Calculated properties

With GFN1-xTB (tight binding), we obtain for C7Si (space group P3m1, #156) a volume per atom of 7 Å³/atom. Calculations on the Zn-Al compound ZnAl4 (space group Ccce, #68) with DFT-PBEsol yield a volume per atom of 17 Å³/atom. Calculations on ZnSO4 (space group F-43m) (at 1.5 GPa) with DFT-PBEsol yield a volume per atom of 19 Å³/atom. Experiment gives ZnSO4 (Pnma) at ambient pressure a volume of 11.55 Å³/atom (diffraction). With PBE+D3(BJ), we obtain for Bi-2212 (Cu2CaSr2Bi2O8) (space group I4/mmm, #139) (under 3 GPa pressure) a volume per atom of 14 Å³/atom. With rigid-ion Morse (force field), we obtain for LiNbO3-type manganese metastannate ((0001)-plane biaxial strain: -3%) a volume per atom of 11 Å³/atom. As measured, unstrained MnSnO3 (R-3) has a volume of 12.02 Å³/atom (diffraction). With r2SCAN+D3(BJ)+SOC, we obtain for rock-salt magnesium telluride (-2% axial strain in the [111] direction) a volume per atom of 25 Å³/atom. As measured, unstrained MgTe (P63mc) has a volume of 33.00 Å³/atom (diffraction). Calculations on ordered BaZr0.5Hf0.5O3 (space group P4/mmm, #123) with DFT-PBEsol yield a volume per atom of 15 Å³/atom. Calculations on Ti6Hf2CN3 (space group C2/m, #12) (-4.5% axial strain in the [100] direction) with DFT-r2SCAN yield a volume per atom of 13 Å³/atom. With PET-OMAD-S+D3(BJ) (machine-learned potential), we obtain for K2NiF4-type barium orthoplumbate a volume per atom of 17 Å³/atom. Measurements on it find a volume of 17.44 Å³/atom (diffraction). Calculations on the Ag-Au compound Ag3Au5 (space group I4/mmm, #139) ((110)-plane biaxial strain: +1%) with EAM (force field) yield a volume per atom of 17 Å³/atom. With GFN1-xTB (tight binding), we obtain for w-indium nitride a volume per atom of 17 Å³/atom. Experimentally, it has a volume of 15.39 Å³/atom (diffraction). With CHGNet 0.3.0 (machine-learned potential), we obtain for HfZrTi2Ge4Si4 (space group C2) (-2.4% uniaxial strain along [100]) a volume per atom of 16 Å³/atom.